First-principles data

| formula | space group | system | experimental value | functional | remark | result |
|---|---|---|---|---|---|---|
| In2ScAlN4 | Pm | +3% biaxial strain in the (100) plane | - | GW (G0W0@PBE) | - | computed minimum direct band gap 1.631 eV |
| As2STe2 | - | 2D sheet | - | HSE03 | doubtful | ionization potential (IP) 6.16 eV |
| rhombohedral CdZnSn2O6 | R3 | - | - | PBEsol | - | harmonic average of the effective mass of holes over crystal directions 2.456 m0 |
| cubic Fe4Co3Pd | Im-3m | in the Fe4Co3Ni lattice | - | PBEsol | - | electronic density of states near the Fermi level (within about 0.2 eV) 1.036 states/eV per atom; spin polarization near the Fermi level -71.36 %; modulus of rigidity (Hill average) 57.60 GPa; polycrystalline Young's modulus (Hill) 161.5 GPa; C11 282.4 GPa; C12 269.5 GPa |
| hcp iridium | - | - | Ir (Fm-3m): density 22.5 g/cm³ (given as specific gravity) | PBE | - | calculated density 21.89 g cm⁻³; nearest-neighbor distance averaged over all atoms 2.737 angstrom; lattice parameter a 2.747 angstrom; lattice parameter c 4.462 angstrom; minimum nearest-neighbour distance for Ir 2.737 angstrom |
| rhombohedral Sc4Te2Se | R-3m | - | - | PBE | - | electronic density of states near the Fermi level (within about 0.2 eV) 0.987 states/eV per atom |
| monoclinic HgZnSeTe | P2 | - | - | MACE-MPA-0 (machine-learned potential) | - | modulus of rigidity (Hill average) 14.51 GPa; polycrystalline Young's modulus (Hill) 37.27 GPa |
| SnSe | - | sheet | - | HSEsol | doubtful | ionization potential (IP) 5.90 eV |
| Pb2TeS | P4/mmm | - | - | rev-vdW-DF2 | - | atomic volume 32.2 Å³ per atom |
| Y2Sc2GaN5 | R3m | - | - | SevenNet-l3i5 (machine-learned potential) | - | modulus of rigidity (Hill average) 90.27 GPa; polycrystalline Young's modulus (Hill) 231.9 GPa; C11 304.7 GPa; C12 126.2 GPa; C13 102.0 GPa; C33 343.8 GPa |
| tetragonal sodium tetrafluoroaurate | I4/mcm | -1% biaxial strain parallel to (110) | - | PBE | doubtful | electron band mass 2.43 m0 |
| monoclinic Cd2Zn6S7Se | Cm | - | - | PBEsol | - | atomic volume 20.9 Å³ per atom |
| rhombohedral CrFe4Co10Ga5 | R-3m | - | - | PBE | - | formation enthalpy -0.21 eV/atom |
| ZrO2 | Pca21 | -1.5% biaxial strain in the (001) plane, other dimensions held | - | PBEsol | - | strain energy per atom 9.295 meV atom⁻¹; mean biaxial stress (tension positive) -8.596 GPa |
| K2NaCl3 | P3m1 | P3m1 order with 33% unlike pairs | - | PBE | - | calculated density 1.974 g cm⁻³; nearest-neighbor distance averaged over all atoms 3.044 angstrom |
| TiO2-II | Pbcn | - | TiO2 (Pbcn): optical gap 3.18 eV (nanostructure, roughly, taken as an indirect gap, at an unstated temperature, by EELS and diffuse reflectance, on a nanocrystalline powder) | HSEsol | - | computed electronic band gap 4.14 eV |
| HSnPO3 | - | sheet | - | LDA | - | electron affinity (EA) 2.31 eV |
| SnGeO4 | Cmmm | +1% uniaxial strain along [100] | - | CHGNet 0.3.0 (machine-learned potential) | - | strain energy per atom 0.995 meV atom⁻¹; uniaxial stress (tension positive) 2.811 GPa |
| orthorhombic In4PbSiP4 | Amm2 | - | - | PET-OMAD-S (machine-learned potential) | - | formation enthalpy 0.10 eV/atom |
| tetragonal SiZrO4 | P-4m2 | - | SiZrO4 (I41/amd): volume 10.88 Å³/atom (diffraction) | PBE | - | atomic volume 10.5 Å³ per atom |
| SnHf3O8 | Immm | - | - | PBEsol | - | formation enthalpy -3.15 eV/atom |
| triclinic YScNb2O8 | P1 | -0.5% uniaxial deformation along [010] | - | MACE-MPA-0 (machine-learned potential) | - | strain energy per atom 0.174 meV atom⁻¹; uniaxial stress (tension positive) -0.934 GPa |
| orthorhombic NbMoSi4 | Cmmm | - | - | PET-OMat-S (machine-learned potential) | - | formation enthalpy -0.46 eV/atom |
| tetragonal Ag2PdBr4 | P4/mmm | - | - | r2SCAN | doubtful | harmonic average of the effective mass of holes over crystal directions 0.987 m0 |
| orthorhombic lithium phosphate | Pmn21 | in the Li3VO4 lattice | unstrained Li3PO4 (Pmn21): refractive index 1.557 (at 589 nm, middle principal value, optical mineralogy) | PBEsol+D3(BJ) | - | average ε_∞ 2.516; long-wavelength index of refraction (isotropic average) 1.586 |
| zirconium ditelluride | - | 2D sheet | - | LDA | - | electronic density of states near the Fermi level (within about 0.2 eV) 0.342 states/eV per atom |
| CoAsP | Pbca | - | - | PBE | - | lattice parameter a 5.713 angstrom; lattice parameter b 5.735 angstrom; lattice parameter c 10.45 angstrom |
| tetragonal Pd4BC | I422 | - | - | PBEsol | - | calculated density 10.72 g cm⁻³; nearest-neighbor distance averaged over all atoms 2.304 angstrom; lattice parameter a 5.306 angstrom; lattice parameter c 4.935 angstrom; Pd-site bond length averaged over the 4 nearest neighbours 2.304 angstrom |
| HfZrSi3 | Cc | -1.2% biaxial strain in the (001) plane | - | r2SCAN | - | maximum first-shell bond length around silicon 3.092 angstrom; ε_⊥ (normal to the (001) plane) 1.420 % |
| Al5P4As | I-4 | - | - | GFN1-xTB (tight binding) | - | lowest ω_opt(Γ) (< 0 if imaginary) 115.2 cm^-1 |
| orthorhombic Mg2Cd3ZnTe6 | C222 | - | - | r2SCAN | - | electron band mass 0.14 m0 |
| monoclinic K2MgHfO4 | C2/m | +1% uniaxial deformation along [001] | - | PBEsol | - | electron band mass 0.76 m0 |